First-principles data

We ran DFT-LDA on TiSnSe₄ in P3m1, No. 156 (+2% equibiaxial strain in (0001), other strain components zero) and found that its computed energy band gap is 0.0 eV.
We ran HSE06@PBE on ordered AlP₀.₅As₀.₅ in R3m, No. 160 (biaxially strained by -0.5% in the (0001) plane) and found that its computed energy band gap is 2.0 eV.
When HfSSe in P3m1 (-2.4% biaxial strain in the (0001) plane) is calculated with rev-vdW-DF2, the computed energy band gap is 0.3 eV.
When ordered BaZr₀.₅Ti₀.₅O₃ in Pmm2, No. 25 (using the Pb₂ZrTiO₆ cell parameters) is calculated with HSE06 hybrid DFT, the computed energy band gap is 4.0 eV. In the lab, unstrained BaZr0.5Ti0.5O3 (alloy, Pm-3m) shows a band gap of 3.3 eV (diffuse reflectance).
When ordered AlAs₀.₅Sb₀.₅ in P3m1, No. 156 is calculated with HSE06@PBE, the computed energy band gap is 1.1 eV.
We ran PBEsol+D3(BJ) on InHF₂ in P4/mmm, No. 123 (biaxially strained by -0.8% in the (001) plane) and found that its computed energy band gap is 1.0 eV.
When rutile (titanium(IV) oxide) (+3% equibiaxial strain in (001), other strain components zero) is calculated with DFT (PBE), the computed energy band gap is 1.9 eV. Experimentally, unstrained TiO2 (rutile, P42/mnm) has a band gap of 3.03 eV (direct forbidden).
We ran AM05 on NaCrN2 in I-42d (+1.6% biaxial strain in the (001) plane) and found that its computed energy band gap is 0.0 eV.
We ran DFT (PBE) on RbLaIrO₄ in I4mm, No. 107 and found that its computed energy band gap is 0.0 eV.
When Cs₂PbSnI₆ in P4/m, No. 83 (biaxially strained by -3.6% in the (001) plane) is calculated with DFT (PBE), the computed energy band gap is 0.5 eV. In experiments on Cs2PbSnI6 (alloy, Pnma), the band gap is 1.35 eV (film, optical absorption onset).
When Sc2AlGa3N6 in P2/m is calculated with DFT-LDA, the computed energy band gap is 0.5 eV.
When GeSi₂O₆ in C222, No. 21 (-1.5% equibiaxial strain in (001), other strain components zero) is calculated with HSE06@PBE, the computed energy band gap is 6.6 eV.
We ran DFT (PBEsol) on rutile tin(IV) oxide (biaxially strained by +1% in the (001) plane) (remark: doubtful) and found that its computed energy band gap is 0.9 eV. Experimentally, unstrained SnO2 (tetragonal, P42/mnm) has a band gap of 3.6 eV.
We ran r2SCAN meta-GGA on BaMnSb2 in I-4m2 (at 8 GPa) and found that its computed energy band gap is 0.0 eV.
We ran BLYP on Sr₂GeMnO₆ in P3̄m1, No. 164 (remark: not the ground state) and found that its computed energy band gap is 1.3 eV.
We ran PBE0 on ordered Sn₀.₂₅Ge₀.₇₅S in C2/m, No. 12 (-3% equibiaxial strain in (001), other strain components zero) and found that its computed energy band gap is 0.0 eV. Measurements on Sn0.25Ge0.75S (Pnma) find a band gap of 1.4 eV (nanostructure, diffuse reflectance).